{"compound": "Sr4AuCd3", "space_group": "P4/mmm", "method": "r2SCAN meta-GGA", "ΔH_f [eV per atom]": -0.44}
{"compound": "CuMg30AlO32", "space_group": "P4/mmm", "method": "r2SCAN meta-GGA", "ΔH_f [eV per atom]": -2.90}
{"compound": "CaCd11Zn4S16", "space_group": "I-42m", "method": "r2SCANh", "ΔH_f [eV per atom]": -0.95}
{"compound": "Mo5Sb4", "space_group": "I4/m", "method": "r2SCAN+rVV10", "ΔH_f [eV per atom]": 0.04}
{"compound": "Li2MgGeTe4", "space_group": "I-4", "method": "r2SCAN+rVV10", "ΔH_f [eV per atom]": -0.70}
{"compound": "NaScSe2", "space_group": "R-3m", "method": "r2SCAN+rVV10", "ΔH_f [eV per atom]": -1.85}
{"compound": "α-SrAl2O4", "expt.": "formation enthalpy -2325 kJ/mol (298 K, Barin's thermochemical tables)", "method": "r2SCANh", "ΔH_f [eV per atom]": -3.35}
{"compound": "LaAg(CO3)2", "space_group": "Pmc21", "method": "r2SCAN+rVV10", "ΔH_f [eV per atom]": -1.99}
{"compound": "m-TaS3", "method": "r2SCAN+rVV10", "ΔH_f [eV per atom]": -0.96}
{"compound": "tetragonal Ruddlesden-Popper Sr3Hf2O7", "method": "HSE06 hybrid DFT", "ΔH_f [eV per atom]": -3.32}
{"compound": "La16FeCu15Sb32", "space_group": "I-42m", "method": "r2SCAN+rVV10", "ΔH_f [eV per atom]": -0.83}
{"compound": "BaMg9In3", "space_group": "C2/m", "method": "r2SCAN meta-GGA", "ΔH_f [eV per atom]": -0.17}
{"compound": "Pt15ZnSi8", "space_group": "I-4m2", "method": "r2SCAN meta-GGA", "ΔH_f [eV per atom]": -0.71}
{"compound": "Sr5Al10Si14O48", "space_group": "P1", "method": "r2SCAN meta-GGA", "ΔH_f [eV per atom]": -3.19}
{"compound": "AsTeSe4", "space_group": "C2/m", "method": "r2SCAN+D4", "ΔH_f [eV per atom]": 0.01}
{"compound": "FeTiTaO6", "space_group": "P42nm", "method": "HSE06 hybrid DFT", "ΔH_f [eV per atom]": -2.69}
{"compound": "DySbTe2Se", "space_group": "R-3m", "method": "r2SCAN+rVV10", "ΔH_f [eV per atom]": -0.96}
{"compound": "CoSi26C27", "space_group": "F-43m", "method": "r2SCAN meta-GGA", "ΔH_f [eV per atom]": -0.21}
{"compound": "CsNa2PS4", "space_group": "I-42m", "method": "r2SCAN meta-GGA", "ΔH_f [eV per atom]": -1.09}
{"compound": "GdOCl", "space_group": "P4/nmm", "expt.": "formation enthalpy -980.7 kJ/mol (powder, average of published experimental values)", "method": "r2SCAN meta-GGA", "ΔH_f [eV per atom]": -3.38}
{"compound": "Ag2CdGeTe4", "space_group": "I-4", "method": "HSE06+D3", "ΔH_f [eV per atom]": -0.16}
{"compound": "ScV2O6", "space_group": "Cm", "method": "r2SCAN+U", "ΔH_f [eV per atom]": -2.81}
{"compound": "Gd7Ir2Te2", "space_group": "Imm2", "method": "r2SCAN+rVV10", "ΔH_f [eV per atom]": -0.97}
{"compound": "Pt13B2", "space_group": "P-1", "method": "r2SCAN meta-GGA", "ΔH_f [eV per atom]": -0.10}
{"compound": "La4Si3", "space_group": "I-43d", "method": "r2SCAN meta-GGA", "ΔH_f [eV per atom]": -0.76}
{"compound": "Cs3AlTe3", "space_group": "P21/c", "method": "r2SCAN+rVV10", "ΔH_f [eV per atom]": -1.18}
{"compound": "SiTe3", "space_group": "Pnma", "method": "r2SCAN meta-GGA", "ΔH_f [eV per atom]": -0.01}
{"compound": "ecandrewsite (ZnTiO3)", "expt.": "formation enthalpy -309.1 kcal/mol (298 K)", "method": "r2SCAN+rVV10", "ΔH_f [eV per atom]": -2.71}
{"compound": "Y2OBr2", "space_group": "C2/m", "method": "r2SCAN+rVV10", "ΔH_f [eV per atom]": -2.51}
{"compound": "Y3Te2Se", "space_group": "C2/m", "method": "r2SCAN+rVV10", "ΔH_f [eV per atom]": -1.71}
{"compound": "LaPO", "space_group": "P21/m", "method": "r2SCAN meta-GGA", "ΔH_f [eV per atom]": -2.51}
{"compound": "Bi15Mg32VO72", "space_group": "P3", "method": "r2SCAN meta-GGA", "ΔH_f [eV per atom]": -2.08}